First-principles data

We ran HSE06 on MgCd3Hg2S6 (P3m1) (+1.6% uniaxial strain along [11-20]) and found that its computed Eg (direct) is 1.318 eV, its elastic strain energy is 1.043 meV/atom and its uniaxial normal stress (compression negative) is 0.833 GPa.
We ran DD-RSH-CAM on MoSnO₄ (P2₁3) and found that its computed Eg (direct) is 4.835 eV.
We ran GAM on YVO4 (Cmcm) and found that its computed Eg (direct) is 3.211 eV. Experimentally, YVO4 (I41/amd) has an optical gap of 4.0 eV (absorption edge, approximate).
When monoclinic HfO2 (P21/c) (-1% biaxial strain in the (010) plane) is calculated with LDA, the computed Eg (direct) is 3.971 eV. In the lab, unstrained HfO2 (monoclinic, P21/c) shows a smallest direct gap of 5.61 eV (powder, 300 K, diffuse reflectance).
When LuBrI₂ (P2₁/m) is calculated with r²SCAN, the computed Eg (direct) is 2.969 eV.
When AgGaSO5 (C2/c) (on the lattice of AgInSO5) is calculated with r2SCAN-L, the computed Eg (direct) is 1.539 eV.
When PtSnSeS₂ (C2/m) is calculated with HSE06, the computed Eg (direct) is 1.962 eV.
When hafnon (hafnium silicate) (-1% biaxial strain parallel to (100)) is calculated with WC, the computed Eg (direct) is 5.753 eV.
We ran HSE06 on GaSbTeO₆ (P312) (remark: doubtful: two programs disagree under PBEsol) and found that its computed Eg (direct) is 2.768 eV.
When Cs3La3S3Te2Se (Cm) is calculated with HISS, the computed Eg (direct) is 3.090 eV, the hole effective mass mh* harmonically averaged over directions is 0.682 m₀, the Voigt–Reuss–Hill shear modulus is 19.20 GPa, the modulus of elasticity (Hill average) is 48.43 GPa, the νH is 0.261 and the isotropic aggregate VP is 3.546 km s⁻¹.
We ran HSE06 on NaHgSbSe₄ (I4̄) (at the lattice parameters of NaHgSbS₄) and found that its computed Eg (direct) is 2.137 eV.
When manganese metasilicate (R3̄) is calculated with DD-RSH-CAM, the computed Eg (direct) is 7.188 eV and the largest local magnetic moment (spin contribution) is 4.434 Bohr magnetons.
We ran HSE06 on HgSnZn₂Te₄ (I4̄) and found that its computed Eg (direct) is 1.533 eV and its hole effective mass mh* harmonically averaged over directions is 0.467 m₀.
When SrGa₄O₇ (C2/c) (uniaxial strain ∥ [010]: +1.5%) is calculated with MGGAC, the computed Eg (direct) is 3.465 eV.
When rhombohedral LaGaO3 (R-3c) is calculated with HSE06, the computed Eg (direct) is 5.605 eV. As measured, LaGaO3 (Pnma) has a band gap of 4.4 eV.
When MgZnO₂ (R3m) (+3.6% (101̄0) biaxial strain, out-of-plane dimension fixed) is calculated with GW (G0W0@r2SCAN), the computed Eg (direct) is 3.315 eV. In experiments on MgZnO2 (alloy, P63mc), the band gap is 4.5 eV (film).
When Cd₃Zn₃S₄Te₂ (P3m1) is calculated with PBEsol+D3(BJ), the computed Eg (direct) is 0.324 eV.
When CsRbK₄Te₂H₂ (I4/mmm) (uniaxial strain ∥ [110]: -4.5%) is calculated with AM05, the computed Eg (direct) is 2.246 eV.
When Li₂SrGeS₄ (I4̄2m) is calculated with DSH, the computed Eg (direct) is 3.954 eV. When Li2SrGeS4 (I-42m) is measured, the band gap is 3.75 eV (powder, optical absorption edge).
We ran HSE06 on Ga₂S₂Se (Imm2) and found that its computed Eg (direct) is 1.848 eV.
We ran HSE06 on Ag₂Ga₂S₃Te (C2) (+3% biaxial strain parallel to (001)) and found that its computed Eg (direct) is 1.716 eV, its elastic strain energy is 9.942 meV/atom and its average in-plane stress (tensile positive) is 2.230 GPa.
We ran DD-r2SCANH on calcium zirconate (R3̄c) and found that its computed Eg (direct) is 6.395 eV.
When In₃GaAs₃Sb (Pmm2) (at the lattice parameters of In₃GaP₃Sb) is calculated with r²SCAN, the computed Eg (direct) is 0.182 eV.
When Sr2CaTe3 (P-3m1) is calculated with OFR2, the computed Eg (direct) is 2.666 eV.
We ran GLLB-SC on rock-salt magnesium selenide (at 3 GPa) and found that its computed Eg (direct) is 4.873 eV. Experimentally, MgSe (zinc blende, F-43m) at ambient pressure has a band gap of 4.05 eV (300 K).
When K₂AgIrCl₆ (P3̄m1) (uniaxial strain ∥ [11̄00]: +1%) is calculated with GGA-PBEsol, the computed Eg (direct) is 1.855 eV.
We ran GW (G0W0@r2SCAN) on Ag₂GeCdCl₆ (R3) and found that its computed Eg (direct) is 4.444 eV.
We ran HSE06 on Li₂YAlSeS₃ (Pm) and found that its computed Eg (direct) is 2.656 eV.
We ran r2SCAN+SOC on Ag₂ZnSiSSe₃ (Cm) and found that its computed Eg (direct) is 1.047 eV.
When BaZnLa₂O₅ (Immm) is calculated with HSE06, the computed Eg (direct) is 4.253 eV.
When CsHS (I4mm) is calculated with TASK, the computed Eg (direct) is 5.338 eV.
When KTaO3 (Pm-3m) (+1.5% biaxial strain in the (110) plane, other dimensions held) is calculated with HSE06, the computed Eg (direct) is 4.016 eV. In the lab, unstrained KTaO3 (Pm-3m) shows a smallest direct gap of 4.35 eV (single crystal, spectroscopic ellipsometry).